formula; symmetry; system; theory; remark; result; experiment
Sn3S2Te3Se; -; sheet; DFT (LDA); doubtful; VBM depth below vacuum 5.54 eV; -
Hf3Ni2Si3; Cmcm, No. 63; -; PET-OMat-S (machine-learned potential); -; volume per atom 15.3 Å3/atom; volume 15.35 Å³/atom (diffraction)